Formula; Symmetry; System; Method; Remark; Result; measured
PtNiGeSi; Pmn2_1; +1.6% biaxial strain in the (100) plane; LDA; -; "average DOS within approximately ±0.2 eV of the Fermi level 0.295 states/eV per atom; total energy per atom referenced to zero strain 4.173 meV per atom; ⟨σ∥⟩ (tension positive) 3.031 GPa"; -
CuCrHfSe4; P2/m; +2% uniaxial strain along [001]; PBEsol; -; "largest atomic spin magnetic moment 2.810 Bohr magnetons; total energy per atom referenced to zero strain 1.751 meV per atom; uniaxial stress (tension positive) 1.479 GPa"; -
Co2Pt2TiGe; P-6m2; -; MACE-MPA-0 (machine-learned potential); -; lowest optical phonon frequency at Γ (imaginary shown as negative) -47.88 1/cm; -
TiSn2S3Se3; P3m1; +2.4% biaxial strain in the (0001) plane; HSEsol; doubtful: the step to a band edge, which was taken from another method's bands, may not hold here; theoretical direct band gap 1.022 eV; -
Li2Co3BiO8; R-3m; -; PET-MAD-S 1.6 (machine-learned potential); -; average volume per atom 10.1 Å³ per atom; -
TaNbO5; Cm; -; GW (G₀W₀@PBE); -; theoretical direct band gap 4.359 eV; -
Fe2AlB2; Cmmm; -; AM05; doubtful: it includes the strain energy of another functional's geometry; ΔHf -0.47 eV per atom; -
Ga4TeSe3; P3m1; -0.5% uniaxial strain along [0001]; PBE+D3(BJ); -; theoretical band gap Eg 0.38 eV; -
YInN2; Pmmn; -; PBEsol; -; average volume per atom 13.4 Å³ per atom; -
Ba2TiSnO6; Pmm2; -; PBEsol; -; theoretical band gap Eg 1.65 eV; -
SrPbSn2O6; Amm2; -1.5% uniaxial strain along [010]; PBE; doubtful; mh* (harmonic average over directions) 1.078 mₑ; -
copper diselenide (CuSe2); Pnnm; +0.8% biaxial strain in the (001) plane; PBEsol; -; average volume per atom 19.0 Å³ per atom; unstrained CuSe2 (Pnnm): volume = 19.43 Å³/atom (diffraction)